Calculated properties

| formula | space group | case | method | result | expt. |
|---|---|---|---|---|---|
| KRbBr2F2 | I4mm | - | HSE06 | calculated band-gap energy 3.39 eV | - |
| Ba2Co2Zn | R-3m | - | r²SCAN+rVV10 | V/N 28.4 A^3/atom | - |
| PtCd2 | Fm-3m | - | r²SCAN-L | calculated band-gap energy 0.00 eV | - |
| HfSe2 | Pca21 | - | PBEsol0 | calculated minimum direct band gap 2.443 eV | HfSe2 (1T, P-3m1): smallest direct gap = 2.02 eV (reflectivity) |
| TaNiCu | P-6m2 | - | HSE06 | V/N 13.2 A^3/atom | - |
| CdHgZnTe3 | P3m1 | - | r2SCAN | average electron effective mass 0.05 m_e | - |
| LuPd2Sn | Fm-3m | - | LDA | formation energy per atom -0.91 eV/atom | - |
| Sc2GeTe | P63/mmc | - | r2SCAN | formation energy per atom -1.22 eV/atom | - |
| Ag3Au3H4F2 | Cm | - | r2SCAN | directional harmonic mean hole mass ⟨1/m_h*⟩⁻¹ 0.820 m_e | - |
| K2GeBr4 | C2/m | under biaxial strain of +0.5% in the (001) plane | r2SCAN | V/N 32.2 A^3/atom | - |
| NbWS4 | C2/m | - | rVV10 | bulk elastic modulus 51 GPa | - |
| HfTiN2 | I41/amd | on the lattice of HfZrN2 | SOGGA | density of states N(E) averaged over approximately E_F ± 0.2 eV 0.418 states/eV per atom | - |
| anatase (TiO2) | - | ε_biax = +1.6% in the (001) plane, all other strains zero | HSE06 | calculated band-gap energy 3.46 eV | unstrained TiO2 (anatase, I41/amd): band gap = 3.2 eV (bulk value) |
| In4AlPAs4 | R3m | ε_[11-20] = -3%, uniaxial | HSE06 | lattice parameter c 52.10 Å; ρ_calc 5.146 g/cc; mean nearest-neighbour (NN) spacing 2.547 Å; smallest first-neighbour distance of aluminum 2.453 Å; maximum first-shell bond length around aluminum 2.550 Å; mean ε_trans 0.774 % | - |
| Sn3Si2Ge | Imm2 | - | HSE06 | calculated minimum direct band gap 0.901 eV | - |
| InGaSbP | Cm | - | HISS | enthalpy of mixing ΔH_mix from the Cm end members InGaP2 and InGaSb2 54.01 meV per atom | - |